Calculated properties

We ran hybrid DFT (HSE06) on tetragonal FeGeOS (space group No. 129) and found that its maximum spin magnetic moment on a single atom is 3.635 μB.
We ran hybrid DFT (HSE06) on K2BaIrO4 (space group I-4m2) (+2% biaxial strain in the (001) plane, other dimensions held) and found that its maximum spin magnetic moment on a single atom is 1.740 μB, its strain-induced change in total energy is 7.179 meV/atom and its mean in-plane stress σ∥ (positive = tensile) is 3.457 GPa.
We ran DFT (r2SCAN) on triclinic Mo₂CuZnO₈ (space group No. 2) (at p = 8 GPa) and found that its maximum spin magnetic moment on a single atom is 0.650 μB.
When Cs4NiO4 (space group C2/m) is calculated with hybrid DFT (HSE06), the maximum spin magnetic moment on a single atom is 1.023 μB.
As measured, NiWO4 (P2/c) has an ordered moment of 2.25 μB (for Ni, by neutron diffraction, on a single crystal). We ran PBEsol+SOC on NiWO4 (space group P2/c) and found that its maximum spin magnetic moment on a single atom is 1.523 μB and its largest single-atom μ_orb (magnitude) is 0.157 μB.
We ran optB86b-vdW on monoclinic RuCsO₃ (space group No. 14) (remark: not the ground state; doubtful) and found that its maximum spin magnetic moment on a single atom is 0.148 μB.
When cubic FeNaK₂Br₆ (space group No. 225) is calculated with PBEsol+SOC (remark: not the ground state), the maximum spin magnetic moment on a single atom is 3.761 μB and the largest single-atom μ_orb (magnitude) is 0.065 μB.
We ran hybrid DFT (HSE06) on orthorhombic CdPrKSe₃ (space group No. 63) and found that its maximum spin magnetic moment on a single atom is 2.000 μB.
We ran SOGGA on Co2PtNi (space group Amm2) (-4.5% biaxial strain in the (100) plane, other dimensions held) and found that its maximum spin magnetic moment on a single atom is 1.683 μB.
We ran r2SCAN+rVV10 on CuMn2InS4 (space group I-42m) (on the lattice of CuMn2InSe4) and found that its maximum spin magnetic moment on a single atom is 4.429 μB.
We ran rev-vdW-DF2 on trigonal VTiHfS₆ (space group No. 156) and found that its maximum spin magnetic moment on a single atom is 1.064 μB.
We ran LDA+U on orthorhombic CoCu₂I₄ (space group No. 42) and found that its maximum spin magnetic moment on a single atom is 2.408 μB.
When Hf2Ru3N5 (space group I4/mmm) is calculated with DFT (LDA) (remark: doubtful: the result may have an error that comes from the set-up or the analysis), the maximum spin magnetic moment on a single atom is 0.654 μB.
We ran HSE06+D3(BJ) on monoclinic Zr₂V₂Se₇Te (space group No. 6) and found that its maximum spin magnetic moment on a single atom is 1.776 μB.
We ran mTASK on tetragonal AlCrLa₂O₆ (space group No. 123) (remark: not the ground state) and found that its maximum spin magnetic moment on a single atom is 2.956 μB.
When monoclinic CrLi₂Br₄ (space group No. 12) (at the lattice parameters of Li₂CrCl₄) is calculated with DFT (r2SCAN), the maximum spin magnetic moment on a single atom is 3.744 μB.
We ran HSE06+D3(BJ) on orthorhombic CuGeO₃ (+1.5% shear, axes [001] and [100]) and found that its maximum spin magnetic moment on a single atom is 0.754 μB.
We ran r2SCAN-L on orthorhombic TaSn₂MnO₈ (space group No. 71) and found that its maximum spin magnetic moment on a single atom is 3.639 μB.
When rhombohedral Bi₂RuKO₆ (space group No. 146) (-1.2% biaxial strain parallel to (0001)) is calculated with hybrid DFT (HSE06), the maximum spin magnetic moment on a single atom is 2.032 μB.
We ran hybrid DFT (HSE06) on trigonal RhCuF₆ (space group No. 163) and found that its maximum spin magnetic moment on a single atom is 1.093 μB.
We ran HLE16 on hexagonal InCoY₃S₇ (space group No. 173) and found that its maximum spin magnetic moment on a single atom is 2.231 μB.
We ran HSE06+D3(BJ) on rhombohedral SmSI (space group No. 166) and found that its maximum spin magnetic moment on a single atom is 5.006 μB.
We ran hybrid DFT (HSE06) on hexagonal InMo₃O₉ (space group No. 183) and found that its maximum spin magnetic moment on a single atom is 0.358 μB.
When tetragonal Pd₁₂MnHf₃ (space group No. 123) (+3% shear, axes [001] and [110]) is calculated with DFT (PBEsol) (remark: doubtful: the result may have an error that comes from the set-up or the analysis), the maximum spin magnetic moment on a single atom is 4.006 μB.